Calculated properties

Calculations on Y3Tl3S3TeSe2 (Cm) with GGA-PBEsol yield an energy of formation of -1.38 eV/atom.
Calculations on aluminum arsenate (AlAsO4) (I-4) with r²SCAN yield an energy of formation of -2.20 eV/atom. Measurements on AlAsO4 (P3121) find a formation enthalpy of -1431.1 kJ/mol (298.15 K).
With HSE06+D3(BJ), we obtain for ScSb3Se2Te4 (Pm) an energy of formation of -0.56 eV/atom.
Calculations on KLa2RuO6 (C2/m) with GGA-PBEsol (remark: not the ground state) yield an energy of formation of -2.31 eV/atom.
Calculations on ZnTiIrGa (F-43m) with r²SCAN yield an energy of formation of -0.59 eV/atom.
With optPBE-vdW, we obtain for PtRhCuAl (P42/mmc) an energy of formation of -0.62 eV/atom.
Calculations on In2GaBAs4 (Pmm2) with LDA yield an energy of formation of -0.02 eV/atom.
With HSE, we obtain for Zn4La (I4/mmm) (remark: doubtful: it includes the strain energy of another functional's geometry) an energy of formation of -0.28 eV/atom. As measured, Zn4La (Cmcm) has a formation enthalpy of -162 kJ/mol (give or take 0.031, at 298 K, by solution calorimetry in tin).
With HSE, we obtain for Pt4NbV3 (I4/mmm) an energy of formation of -0.69 eV/atom.
Calculations on TiPt2In (Fm-3m) with GAM yield an energy of formation of -0.59 eV/atom.
With AM05, we obtain for BaAg3Ga (I4mm) an energy of formation of -0.20 eV/atom.
Calculations on InVO4 (Cmcm) with N12 yield an energy of formation of -2.00 eV/atom.
Calculations on Sr3Ga2As4 (C2/c) with r2SCAN+D3(BJ) yield an energy of formation of -1.07 eV/atom.
Calculations on PtAu2Zn (P4/mmm) with HSE yield an energy of formation of -0.31 eV/atom.
With GGA-PBEsol, we obtain for Ti2Ru2C3 (C2/m) an energy of formation of -0.35 eV/atom.
Calculations on Mo2Ru (P-3m1) with TPSS (remark: doubtful: it includes the strain energy of another functional's geometry) yield an energy of formation of 0.19 eV/atom.